DFT results

Calculations on ScYAl2N4 (P4mm) with GGA-PBEsol yield a theoretical density of 4.645 g/cm³, an average nearest-neighbor distance of 1.997 Å, a length of lattice vector a of 3.193 Å, a lattice parameter c of 8.551 Å and an average nearest-neighbor distance at the 6-coordinate Y site of 2.286 Å.

With GGA-PBEsol, we obtain for Pd2LiSi (No. 225) a theoretical density of 8.117 g/cm³, an average nearest-neighbor distance of 2.544 Å, a length of lattice vector a of 5.876 Å and an average nearest-neighbor distance at the 8-coordinate Pd site of 2.544 Å. In experiments on it, a = 5.906 Å (Heusler L21, 300 K, powder XRD).

With GGA-PBEsol, we obtain for Rh3Hf (No. 221) a theoretical density of 13.71 g/cm³, an average nearest-neighbor distance of 2.753 Å, a length of lattice vector a of 3.893 Å and an average nearest-neighbor distance at the 12-coordinate Rh site of 2.753 Å. In experiments on Rh3Hf (Pm-3m), a = 3.912 Å (experimental value quoted from earlier work).

Calculations on RuTiCN (No. 156) with GGA-PBEsol yield a theoretical density of 7.405 g/cm³, an average nearest-neighbor distance of 2.023 Å, a length of lattice vector a of 2.856 Å, a lattice parameter c of 5.555 Å and an average nearest-neighbor distance at the 6-coordinate Ru site of 2.181 Å.

With GGA-PBEsol, we obtain for V2W (No. 227) a theoretical density of 11.46 g/cm³, an average nearest-neighbor distance of 2.587 Å, a length of lattice vector a of 6.918 Å and an average nearest-neighbor distance at the 16-coordinate W site of 2.900 Å.

With GGA-PBEsol, we obtain for D022-TiGa3 (I4/mmm) a theoretical density of 7.014 g/cm³, an average nearest-neighbor distance of 2.648 Å, a length of lattice vector a of 3.745 Å, a lattice parameter c of 8.677 Å and an average nearest-neighbor distance at the 12-coordinate Ti site of 2.793 Å. Experimentally, it has a = 3.789, c = 8.734 Å (D022).

Calculations on SnHfO4 (No. 109) with GGA-PBEsol yield a theoretical density of 8.115 g/cm³, an average nearest-neighbor distance of 2.068 Å, a length of lattice vector a of 6.780 Å, a lattice parameter c of 6.432 Å, a mean interatomic distance between tin and its 6 nearest neighbouring atoms of 2.079 Å and a mean interatomic distance between hafnium and its 6 nearest neighbouring atoms of 2.076 Å.

Calculations on CaAl2Si2-type BaCd2As2 (P-3m1) with GGA-PBEsol yield a theoretical density of 6.365 g/cm³, an average nearest-neighbor distance of 2.838 Å, a length of lattice vector a of 4.503 Å, a lattice parameter c of 7.605 Å and an average nearest-neighbor distance at the 4-coordinate Cd site of 2.749 Å. Experiment gives it a = 4.492, c = 7.689 Å (powder X-ray diffraction).

With GGA-PBEsol, we obtain for HgZn3Te4 (No. 215) a theoretical density of 6.385 g/cm³, an average nearest-neighbor distance of 2.659 Å, a length of lattice vector a of 6.179 Å, a mean interatomic distance between zinc and its 4 nearest neighbouring atoms of 2.641 Å and a mean interatomic distance between mercury and its 4 nearest neighbouring atoms of 2.787 Å.

Calculations on Al2Ti (No. 164) with GGA-PBEsol yield a theoretical density of 3.460 g/cm³, an average nearest-neighbor distance of 2.813 Å, a length of lattice vector a of 2.860 Å, a lattice parameter c of 6.897 Å and an average nearest-neighbor distance at the 6-coordinate Ti site of 2.813 Å. Experiment gives Al2Ti (I41/amd) a density of 3.512 g/cm³ (X-ray density).

With GGA-PBEsol, we obtain for TiZr2NbN4 (No. 123) a theoretical density of 7.213 g/cm³, an average nearest-neighbor distance of 2.218 Å, a length of lattice vector a of 4.436 Å, a lattice parameter c of 4.436 Å and an average nearest-neighbor distance at the 6-coordinate Nb site of 2.218 Å.

Calculations on Sc6InSnC2 (Fm-3m) with GGA-PBEsol yield a theoretical density of 4.825 g/cm³, an average nearest-neighbor distance of 2.433 Å, a length of lattice vector a of 8.987 Å, a mean interatomic distance between indium and its 12 nearest neighbouring atoms of 3.178 Å and a mean interatomic distance between tin and its 12 nearest neighbouring atoms of 3.178 Å.

With GGA-PBEsol, we obtain for AlCo2Nb (No. 123) a theoretical density of 7.929 g/cm³, an average nearest-neighbor distance of 2.497 Å, a length of lattice vector a of 2.767 Å, a lattice parameter c of 6.504 Å and an average nearest-neighbor distance at the 14-coordinate Co site of 2.710 Å.

With GGA-PBEsol, we obtain for CaGe2 (No. 164) a theoretical density of 4.553 g/cm³, an average nearest-neighbor distance of 2.689 Å, a length of lattice vector a of 4.006 Å, a lattice parameter c of 4.863 Å and an average nearest-neighbor distance at the 6-coordinate Ca site of 3.004 Å.

Calculations on AgCuIn2 (Pmm2) with GGA-PBEsol yield a theoretical density of 8.929 g/cm³, an average nearest-neighbor distance of 2.801 Å, a length of lattice vector a of 3.152 Å, a cell length b of 4.292 Å, a lattice parameter c of 5.514 Å and an average nearest-neighbor distance at the 12-coordinate In site of 2.995 Å.

With GGA-PBEsol, we obtain for rock-salt MgS (No. 225) a theoretical density of 2.693 g/cm³, an average nearest-neighbor distance of 2.590 Å, a length of lattice vector a of 5.180 Å and an average nearest-neighbor distance at the 6-coordinate S site of 2.590 Å. Experiment gives it a density of 2.68 g/cm³ (cubic, 298 K) and a = 5.19 Å (cF8).